Simulation summary

Ba2PdAuP2 [P-6m2] by r2SCAN+rVV10 => intraband plasma frequency 3.45 eV, √⟨v_F²⟩ 7.45 ×10⁵ m/s, resistivity–mean free path product (ρλ) 31.3 ×10⁻¹⁶ Ω m², ħω_p,min 0.25 eV, largest intraband plasma frequency 4.22 eV, ρ_0λ along the best axis 20.9 ×10⁻¹⁶ Ω m²
ZnTe [R-3m] by r2SCAN+rVV10 shifted to the HSE06 gap => static index of refraction (electronic only) 2.79, ε_∞ 7.76, refractive index at 589 nm 3.07, optical birefringence (λ → ∞) 0.093, refractive-index anisotropy at 589 nm 0.181, E_onset (direct absorption, α = 1/μm) 2.61 eV [measured: ZnTe (F-43m): electronic permittivity 7.28; ZnTe (cubic, point group -43m, F-43m): refractive index 3.06 (single crystal, at 589 nm)]
PuMnTlCl6 [P-31c, trigonal] by r2SCAN+U+rVV10 => electron effective mass m* 45.00 m0
Ca7Mg [Fm-3m] by r²SCAN => unscreened plasma energy of the conduction electrons 4.12 eV, lowest plasmon energy ħω_pl 4.24 eV, above-plasmon transparency window width 0.00 eV, plasmonic figure of merit −ε′/ε″ at 633 nm 2.2, solar absorptance of an opaque sample 24 %, daylight transmission at 10 nm thickness 62 %